First-principles data

1. hexagonal ordered W₀.₅Mo₀.₅S₂ (P6̄m2), -1.2% uniaxial strain along [11-20]: LDA calculated minimum direct energy gap 1.607 eV; vs measured: unstrained W0.5Mo0.5S2 (alloy, P63/mmc): smallest direct gap 1.85 eV (photoluminescence)
2. monoclinic Pb₇SeTe₆ (C2/m), +1.6% biaxial strain in the (001) plane: r2SCAN calculated minimum direct energy gap 0.919 eV